crystal & space group & method & volume [Å³ per atom] & experiment \\
\hline
Ag6PbF12 & R-3 & r2SCAN & 15.4 & - \\
BaRh2Sn & Pmmn & r2SCAN & 24.7 & - \\
orthorhombic Mn2Ni5As3 & Cmc21 & r2SCAN & 12.9 & - \\
Ti3PdZn6 & P21/m & r2SCAN & 14.8 & - \\
trigonal Ba9Bi3N2 & P-3m1 & r2SCAN+rVV10 & 35.8 & - \\
tetragonal MgAg2In & P4/mmm & r2SCAN & 19.0 & - \\
monoclinic FrZr2S4 & P2/m & r2SCAN+rVV10 & 28.4 & - \\
C8H10N4OS2 & P21 & r2SCAN+rVV10 & 10.2 & - \\
monoclinic Y2Rh2In3 & C2/m & r2SCAN & 21.6 & - \\
YMg4Pt & Pmma & r2SCAN & 22.4 & - \\
rhombohedral Mg3TeO6 & R3 & r2SCAN & 10.6 & - \\
tetragonal SmCo9Si4 & I4/mcm & r2SCAN & 12.2 & volume = 12.45 Å³/atom (diffraction) \\
tetragonal CaFeAgP & P4/nmm & r2SCAN & 19.0 & - \\
Nb7Zn6 & R-3m & r2SCAN & 15.9 & - \\
Bi2CuO3(SO4) & C2/c & r2SCAN+U & 13.7 & - \\
monoclinic Pd8AuP2 & C2/m & r2SCAN & 15.2 & - \\